First-principles data

| compound | space group | system | functional | remark | result | measured |
|---|---|---|---|---|---|---|
| GaB2PAs2 | P3m1 | - | HSE06 | - | computed smallest direct gap 2.140 eV | - |
| zinc-blende SiGe | F-43m | - | LDA | - | longitudinal speed of sound in a polycrystal 6.454 km/s; transverse speed of sound in a polycrystal 3.922 km/s; elastic Debye temperature 470.7 K | - |
| GeSi<sub>2</sub>O<sub>6</sub> | C2 | uniaxial strain ε = +1.6% along [001] | PBE0 | - | computed smallest direct gap 7.391 eV | - |
| geikielite (MgTiO3) | R-3 | - | rigid-ion Morse (force field) | - | shear modulus (Hill average) 78.90 GPa; Young's modulus (Hill average) 204.1 GPa; elastic constant C11 324.2 GPa; elastic constant C12 127.8 GPa; elastic constant C13 81.59 GPa; elastic constant C33 267.6 GPa | - |
| hexagonal α-dialuminum trisulfide | - | +2% (0001) biaxial strain, out-of-plane dimension fixed | HSE06@PBE | - | computed band gap 4.2 eV | unstrained Al2S3 (P61): band gap 4.1 eV |
| WTiLi<sub>2</sub>O<sub>6</sub> | R3 | - | PBEsol0 | - | computed smallest direct gap 5.008 eV | - |
| Y<sub>2</sub>PF<sub>3</sub> | Cmmm | under 4 GPa | GGA-PBEsol | - | hole mass (harmonic mean over directions) 1.838 m_e | - |
| SnGeSb<sub>2</sub>TeSe<sub>4</sub> | Cm | - | GGA-PBEsol | doubtful: the gap is so narrow that the bands may be crossed or inverted | computed band gap 0.0 eV | - |
| defect chalcopyrite cadmium aluminum sulfide | - | - | WC | - | energy of formation -1.0 eV per atom | - |
| Sn<sub>2</sub>ZrPb<sub>3</sub>O<sub>9</sub> | Pmm2 | - | MACE-MPA-0 (machine-learned potential) | - | energy of formation -1.9 eV per atom | - |
| Ti<sub>2</sub>ZrPb<sub>3</sub>O<sub>9</sub> | Pm | applied [100]–[010] shear of +3% | GGA-PBEsol | doubtful | mean electron mass 0.93 electron masses | - |
| YInAlN3 | I4mm | - | GGA-PBEsol | - | density 6.273 g/cm³; mean distance to the nearest neighbour 2.089 Å; lattice constant a 3.295 Å; lattice constant c 13.29 Å; mean distance from the In site to its first shell of neighbours 2.119 Å | - |
| SnGeSi<sub>2</sub>O<sub>8</sub> | Pmmm | uniaxial strain ε = +1.5% along [010] | HSE06+D3(BJ) | - | computed smallest direct gap 4.161 eV | - |
| chalcopyrite ZnGeAs2 | I-42d | -1.5% biaxial strain in the (110) plane | r²SCAN | - | hole mass (harmonic mean over directions) 0.120 m_e; energy relative to the unstrained cell 4.879 meV/atom; mean in-plane stress, positive in tension -2.371 GPa | unstrained ZnGeAs2 (chalcopyrite, I-42d): hole mass 0.4 m_e |
| Al<sub>2</sub>YLaO<sub>6</sub> | P4/mmm | - | HSE06 | - | computed band gap 4.6 eV | - |
| NbTaHfN<sub>3</sub> | Cm | - | MACE-MPA-0 (machine-learned potential) | without LO-TO splitting | top optical phonon 636 cm⁻¹ | - |
| Al<sub>5</sub>Co<sub>4</sub>Au | Cm | - | EAM (force field) | doubtful: it relaxed to a cell whose proportions differ from the given one's by over 8% | volume 15 Å³ per atom | - |
| ordered Ga<sub>0.5</sub>Al<sub>0.5</sub>N | P3m1 | uniaxial strain ε = -0.5% along [1-100] | MACE-MPA-0 (machine-learned potential) | without LO-TO splitting | top optical phonon 700 cm⁻¹ | - |
| ordered Ta<sub>0.5</sub>Nb<sub>0.5</sub>N | P-6m2 | uniaxial strain ε = +4.5% along [11-20] | PET-OMat-S (machine-learned potential) | - | volume 11 Å³ per atom | - |
| ordered W<sub>0.5</sub>Mo<sub>0.5</sub>S<sub>2</sub> | - | sheet, in-plane strain: +2.25%, biaxial | GGA-PBE | - | energy relative to the unstrained cell 14.57 meV/atom; mean in-plane stress, positive in tension 3.490 N/m | - |
| AuCoNbY | Amm2 | under 6 GPa | r²SCAN | - | lattice constant a 4.056 Å; lattice constant b 3.295 Å; lattice constant c 10.72 Å; density 10.14 g/cm³; mean distance to the nearest neighbour 2.630 Å; shortest distance from Co to its first shell of neighbours 2.578 Å | - |
| MoWSe<sub>2</sub>Te<sub>2</sub> | P3m1 | (0001)-plane biaxial strain: +0.75% | PBE+D3(BJ) | - | mean electron mass 0.48 electron masses | - |
| phoenicochroite (Pb<sub>2</sub>CrO<sub>5</sub>) | - | uniaxial strain ε = -0.8% along [100] | LDA | - | computed band gap 1.3 eV | Pb2CrO5 (C2/m): band gap 2.2 eV (film, spectral photoconductivity) |
| LuMg | Pm-3m | fixed MgDy cell | GGA-PBEsol | without LO-TO splitting | top optical phonon 206 cm⁻¹ | - |